formula; space group; expt.; method; result
scandium iron germanide (ScFeGe); P31m, No. 157; ScFeGe (hexagonal Fe2P-type, P-62m): ordered moment = 0.53 μB (single crystal, for Fe, 4 K, single-crystal neutron diffraction); rev-vdW-DF2; "average DOS within approximately ±0.4 eV of the Fermi level 0.999 states/eV per atom; spin polarization P close to the Fermi level -46.08 %; maximum spin magnetic moment on a single atom 1.794 Bohr magnetons"
copper indium gallium oxide (Cu₂InGaO₄); C2/m, No. 12; -; r2SCANh; "calculated largest gap near E_F 1.620 eV; calculated occupied-unoccupied gap 1.620 eV"